Simulation summary

With HSE06 hybrid DFT, we obtain for tetragonal Al₅Ti₄Ru [#123] a theoretical bandgap of 0.00 eV.
With LDA (VWN), we obtain for Mg2CuAlTe4 [I-42m] a theoretical bandgap of 1.32 eV.
Calculations on monoclinic ordered Ge₀.₅Sn₀.₅Te₀.₂₅S₀.₂₅Se₀.₅ [#8] (pressurized to 1 GPa) with r²SCAN+rVV10 yield a theoretical bandgap of 0.39 eV.
With M11, we obtain for rhombohedral cadmium metasilicate [#167] (fixed ZnSiO₃ cell) a theoretical bandgap of 11.09 eV. In experiments on unstrained CdSiO3 (P21/c), the band gap is 5.1 eV (powder, 10 K, synchrotron UV-VUV luminescence excitation edge).
Calculations on cubic Pt₂Lu₂O₇ [#227] (biaxial ε∥ = -3.6%, (111) plane) with HSE06 hybrid DFT yield a theoretical bandgap of 3.18 eV.
Calculations on CuIn3Sb2Se2 [P-4m2] with DFT-LDA yield a theoretical bandgap of 0.00 eV.
With r2SCAN meta-GGA, we obtain for monoclinic BeCdMg₄S₆ [#10] a theoretical bandgap of 2.37 eV.
Calculations on orthorhombic In₂Mn₃Si [#65] with HSEsol yield a theoretical bandgap of 0.00 eV.